[PBEsol] AgRhSi2 (P21/m): energy of formation = -0.3 eV/atom
[PBEsol] Ce2Rh3Al (R-3m), on the lattice of La2Rh3Al: density of states within about 0.2 eV of the Fermi level = 1.714 states/eV per atom, spin polarisation near the Fermi level = 31.67 %, shear modulus (Hill average) = 36.30 GPa, Young's modulus (Hill average) = 97.60 GPa, elastic constant C11 = 179.5 GPa, elastic constant C12 = 38.64 GPa
[HSE06+D3] osmium tetroxide (OsO₄) (I4̄2m, no. 121), at 2 GPa: mean electron mass = 1.68 m_e
[MACE-MPA-0 (machine-learned potential)] FeCo6Ga3 (P21/m): volume = 12 Å³/atom
[MACE-MPA-0 (machine-learned potential)] ScRh₄Al₃ (R3̄m, no. 166): volume = 14 Å³/atom
[PBEsol] CoInNi₄ (Pm, no. 6): density of states within about 0.2 eV of the Fermi level = 1.257 states/eV per atom, spin polarisation near the Fermi level = -63.43 %, largest spin moment on one atom = 1.601 μB
[DD-r²SCANH] C4H12Si (Pnma): calculated smallest direct gap = 9.560 eV
[HSE06] WP2 (C2/m), +3.38% shear strain between [010] and [100]: density of states within about 0.2 eV of the Fermi level = 0.178 states/eV per atom
[MS-PBEl] Fe₆AlGaB (P6̄, no. 174), no spin: density of states within about 0.2 eV of the Fermi level = 1.468 states/eV per atom, energy relative to the ferromagnetic start = 552.1 meV per Fe atom
[r²SCAN] Ga₂Al₄P₅As (Cm, no. 8), +3% biaxial strain in the (001) plane: longest distance from Ga to its first shell of neighbours = 2.458 Å, strain normal to the (001) plane = -2.214 %
[r²SCAN+D3(BJ)] C4H6Se4 (P21/c) (remark: doubtful: the cell's symmetry or starting geometry may have kept it from a lower structure): volume = 13 Å³/atom
[r²SCAN] wadsleyite (Mg2SiO4) (Imma): lattice constant a = 5.694 Å, lattice constant b = 11.43 Å, lattice constant c = 8.232 Å, density = 3.489 g/cm³, mean distance to the nearest neighbour = 1.780 Å, shortest distance from O to its first shell of neighbours = 1.636 Å; vs lab value: a = 5.694, b = 11.46, c = 8.256 Å (diffraction, on the paper's own axes), density = 3.474 g/cm³ (β, 300 K)